Simulation summary

## SrIrNiZn (R3m), neutral Sr-site vacancy, periodic cell with 32 atoms
hybrid DFT (HSE06) results
D(E) averaged from about 0.4 eV below to about 0.4 eV above EF: 0.357 states/eV per atom

## TiCo6Si6 (P-31m), Ga substituting for Si (site 1 of 3), 1 in 18
DFT (r2SCAN) results
D(E) averaged from about 0.4 eV below to about 0.4 eV above EF: 0.526 states/eV per atom
electron spin polarization in an energy window around EF: -1.04 %
maximum local spin moment: 0.579 Bohr magnetons

## FeCoAl2 (Fm-3m)
PBEsol+DMFT results
largest screened d-shell local moment in the paramagnetic phase: 0.332 Bohr magnetons
largest instantaneous d-shell moment m_inst: 1.630 Bohr magnetons
mass enhancement m*/m: 1.431

## (110) Fr2KYBr6 surface (Fm-3m), 16.5 Å slab
DFT (r2SCAN) results
calculated energy gap: 4.6 eV

## Sc2Te, film with its surfaces parallel to the (100) planes, ~8 Å thick, outermost Sc replaced by In
DFT (r2SCAN) results
D(E) averaged from about 0.2 eV below to about 0.2 eV above EF: 0.725 states/eV per atom

## InAl2N2P (Cm), neutral N-site vacancy (site 3 of 4), 36-atom supercell, referenced to the pure elements
PET-OMat-S (machine-learned potential) results
E_f: 2.6 eV

## MgO2 (Pa-3)
DFT-LDA results
calculated largest energy gap near the Fermi level: 3.975 eV
calculated energy of the lowest unoccupied state relative to the highest occupied state: 3.975 eV
experiment: MgO2 (Pa-3): optical gap = 4.41 eV (nanostructure, UV-Vis absorption)

## (110) YAgCuIn surface (F-43m), 9.5 Å slab
WC results
electron work function: 3.4 eV